Benchmark for Tutton's salt Cs2Fe(SO4)2·6H2O

### Volume
| source | value | notes |
|---|---|---|
| r2SCAN+U | 11.83 Å³/atom | calculated |
| experiment | 11.87 Å³/atom | 293 K, diffraction |

### Density
| source | value | notes |
|---|---|---|
| r2SCAN+U | 2.82 g/cm³ | calculated |
| experiment | 2.791 g/cm³ | 293 K |